First-principles data

With rev-vdW-DF2, we obtain for PtZr₂S₃Se₃ in No. 146 (lattice parameters set to HfZr₂S₃Se₃ values) a computed smallest valence-to-conduction band gap at the same k-point of 1.162 eV. With r²SCANh, we obtain for Mg₂ZnS₂Se in No. 36 a computed smallest valence-to-conduction band gap at the same k-point of 3.990 eV. With HSE06, we obtain for HfSnPt₂Se₈ in No. 10 ((001) plane strained biaxially by +0.75%) a computed smallest valence-to-conduction band gap at the same k-point of 1.284 eV. Measurements on unstrained Sb2S3 (Pnma) find a smallest direct gap of 1.72 eV (single crystal, optical absorption). Calculations on stibnite Sb2S3 in Pnma (-1.5% biaxial strain in the (100) plane) with r²SCAN+D3(BJ) yield a computed smallest valence-to-conduction band gap at the same k-point of 1.541 eV. With HSE06, we obtain for CsAgS₃ in No. 15 a computed smallest valence-to-conduction band gap at the same k-point of 2.750 eV and a mh* (harmonic average over directions) of 3.164 m_0. With HSE06+D3, we obtain for GaAlS3 in Cmc21 (-1.5% biaxial strain in the (010) plane) a computed smallest valence-to-conduction band gap at the same k-point of 3.883 eV, a strain energy Es of 5.549 meV atom⁻¹ and a mean in-plane stress σ∥ (positive = tensile) of -2.974 GPa. Calculations on Cl in P21/c with rev-vdW-DF2 yield a computed smallest valence-to-conduction band gap at the same k-point of 2.069 eV. Experiment gives MgSiN2 (Pna21) a smallest direct gap of 6.35 eV (film, optical transmittance). Calculations on MgSiN₂ in No. 8 with vdW-DF-cx yield a computed smallest valence-to-conduction band gap at the same k-point of 2.479 eV.